{"formula": "Th3P4-type hafnium(IV) nitride", "xc": "PET-OMat, Reuss's bound at 300 K, on a structure that the potential relaxed and DFT didn't", "bulk modulus [GPa]": 187, "experiment": "bulk modulus 250 GPa (cubic Th3P4 type, approximate, preliminary, pressure derivative fixed at 4)"}
{"formula": "orthorhombic potassium cyanide", "sg": "Pmmn", "xc": "MS2, Reuss's bound, as under hydrostatic pressure", "bulk modulus [GPa]": 16, "experiment": "KCN (cubic, Fm-3m): bulk modulus 14.3 GPa (single crystal, 298 K, derived from single-crystal elastic constants)"}
{"formula": "monoclinic Ca4LaO(BO3)3 (lanthanum calcium oxyborate)", "sg": "Cm", "xc": "r²SCAN+D3", "bulk modulus [GPa]": 105}
{"formula": "rock-salt potassium bromide", "xc": "r²SCAN+rVV10, Reuss's bound at 300 K", "bulk modulus [GPa]": 15, "experiment": "bulk modulus 14.8 GPa (NaCl structure, 298 K, adiabatic)"}
{"formula": "theta-CuAl2", "sg": "I4/mcm", "xc": "RPBE", "bulk modulus [GPa]": 95, "experiment": "bulk modulus 113.4 GPa (4.2 K, ultrasonic pulse-echo)"}
{"formula": "γ-copper(I) iodide", "sg": "F-43m", "xc": "DFT (r2SCAN)", "bulk modulus [GPa]": 44, "experiment": "bulk modulus 36.6 GPa (powder, high-pressure neutron diffraction)"}
{"formula": "hcp cadmium", "xc": "revPBE, Reuss's bound, as under hydrostatic pressure", "bulk modulus [GPa]": 31, "experiment": "bulk modulus 46.7 GPa (300 K)"}
{"formula": "MgIn2S4", "sg": "Imma", "xc": "SCAN", "bulk modulus [GPa]": 77}